First-principles data

PET-OMAD-S (machine-learned potential) run on Al2Au (I4/mcm), V_Al×, 24-atom cell, Au-rich growth conditions finished: energy of formation = 0.5 eV
PBEsol run on AlGa2P3(100) surface (I-4m2), film 3.9 angstroms in thickness finished: electron affinity χ = 3.8 eV
r²SCAN run on Ge4Se3Sn2Te3 (Cm) finished: hole conductivity effective mass (directional harmonic mean) = 0.071 m₀
r²SCAN run on AlGaN4Sc2 (Cm) finished: average electron effective mass = 0.44 m₀
B3LYP run on S4SnTi (P-3m1), V_S× (next to 3 Ti), 24-atom host supercell finished: calculated energy separation between the highest filled and lowest empty states = 1.177 eV, total spin moment m_s of the cell = 2 μB, largest local magnetic moment (spin contribution) = 0.600 μB
PBEsol run on Co (Fm-3m), (111) surface, 10.0 Å film finished: surface formation energy = 2.5 J/m^2; vs experiment: Co (Fm-3m): mean surface energy = 1.95 J/m² (solid-vapour, near melting point)
PBE run on Be2NbSi2Y (P-3m1), at a (0001) biaxial strain of +2%, indices referred to the ordered structure's axes finished: density of states within about 0.4 eV of the Fermi energy = 0.271 states/eV per atom
PBEsol run on Al3AsInP2Sb (Pmm2) finished: bulk modulus B = 69 GPa
HSE06@PBE run on Ag2S(010) surface (Cmcm), film 3.5 angstroms in thickness finished: calculated electronic band gap = 3.4 eV; vs experiment: bulk Ag2S (P21/c): band gap = 1.0 eV (diffuse reflectance spectroscopy)
revPBE run on AlGa2NP2(100) surface (Imm2), film 7.3 angstroms in thickness finished: calculated electronic band gap = 0.5 eV
LDA run on CZr, (001)-cut slab, thickness ~9 Å, Hf replacing the outermost Zr atoms finished: density of states within about 0.2 eV of the Fermi energy = 0.160 states/eV per atom
HSE06@PBE run on wurtzite TeZn(11-20) surface (P6_3mc), film 8.5 angstroms in thickness finished: ionisation energy = 5.8 eV; vs experiment: TeZn (F-43m): ionisation energy = 5.79 eV
PBE run on NaPPdSe4 (Fmmm), P_i×, 28-atom supercell, referenced to the pure elements (remark: doubtful: it includes the strain energy of another functional's geometry) finished: energy of formation = 1.1 eV
HSE06 run on ordered GaTe0.5Se0.5, 2D sheet (remark: doubtful) finished: electron affinity χ = 3.5 eV
PBE run on Ga2InMn3Ni6 (P-3m1) (remark: without LO-TO splitting) finished: top zone-centre optical mode = 254 cm-1
SevenNet-0 (machine-learned potential) run on AlLaO3 (Imma), V_O× (site 1 of 2), 40-atom supercell, referenced to the pure elements finished: energy of formation = 7.1 eV
PBEsol run on ordered InAs0.4Sb0.6 (R3m) finished: bulk modulus B = 47 GPa
PBEsol run on beta-N4Si3 (P6_3/m) finished: heat of formation = -1.2 eV atom⁻¹; vs experiment: formation enthalpy = -828 kJ/mol (powder, 298.15 K, fluorine combustion calorimetry)
LDA run on AuIrSn2Zr2(11-20) surface (R3m), film 4.5 angstroms in thickness finished: electron affinity χ = 4.2 eV
r2SCAN+D3(BJ) run on RbAu4In6 (P-6m2), Cu substituting for Au (9-fold site), 25% Cu finished: density of states within about 0.4 eV of the Fermi energy = 0.320 states/eV per atom
PET-MAD-S 1.6 (machine-learned potential) run on GaAl4As4Sb (R3m), (11-20) surface, 8.3 Å film finished: surface formation energy = 0.7 J/m^2
PBEsol run on Si2V, (0001)-cut slab, thickness ~11 Å, Nb replacing the outermost V atoms (remark: doubtful) finished: vacuum work function = 3.8 eV
PBE run on GaAl3B2N6 (Cm), neutral N vacancy (site 6 of 6), 36-atom cell, from the pure elements (remark: doubtful: it includes the strain energy of another functional's geometry) finished: energy of formation = 5.4 eV
HSE06 run on S4SnZr (P2/m), 2D sheet, 2-layer-thick film finished: ionisation energy = 7.2 eV